Calculated properties

Calculations on Bi$_2$MoO$_6$ (No. 41) with LDA yield a calculated band gap of 1.9 eV. Measurements on Bi2MoO6 (orthorhombic Aurivillius, Pca21) find a band gap of 2.54 eV (powder, UV-vis diffuse reflectance). With PBEsol, we obtain for $\mathrm{Pb_{As}}$ in PdAsO$_4$ (No. 109) (1 in every 6 substituted) a density of states within about 0.4 eV of the Fermi level of 0.302 states/eV per atom. With r²SCAN+D3(BJ)-ATM+SOC, we obtain for Pd substituting for Ir (11-fold site) in Sc2Hf2Ir3 (R-3m) (1 in 21) a density of states within about 0.4 eV of the Fermi level of 0.333 states/eV per atom. With HSE06, we obtain for Cl substituting for Se in Pb4S3Se (Pmmm) (1 in 4) (remark: doubtful: it includes the strain energy of another functional's geometry) a substitution energy of 0.1 eV. With PBEsol, we obtain for K$_2$I$_3$Br (No. 12) an electron effective mass of 0.59 m_e. Calculations on neutral $\mathrm{V_{Ti}}$ in Mg$_2$TiRh$_4$In (No. 123) (32-atom supercell) with BLYP yield a density of states within about 0.4 eV of the Fermi level of 0.413 states/eV per atom. With PBEsol, we obtain for CaMgYZn (No. 99) a density of states within about 0.2 eV of the Fermi level of 0.883 states/eV per atom, a mean Fermi velocity of 2.789 10⁵ m/s, a shear modulus (Hill average) of 21.51 GPa, a Young's modulus (Hill average) of 54.56 GPa, an elastic constant C11 of 63.14 GPa and an elastic constant C12 of 26.81 GPa. With r2SCAN, we obtain for Hf$_4$Ir$_3$RhAs$_4$ (No. 215) (remark: doubtful: the gap is so narrow that the bands may be crossed or inverted) a calculated band gap of 0.1 eV.